| crystal | symmetry | system | experiment | method | result |
|---|---|---|---|---|---|
| HfSiO4 | F-43m, #216 | biaxially strained by -0.75% in the (001) plane | unstrained HfSiO4 (I41/amd): volume 10.73 Å³/atom (diffraction) | PBEsol | volume 23 Å³ per atom |
| InSn | P6_3/mmc, #194 | biaxially strained by +0.5% in the (11-20) plane | - | MACE-MPA-0 (machine-learned potential) | energy relative to the unstrained cell 0.068 meV/atom; mean in-plane stress, positive in tension 0.069 GPa |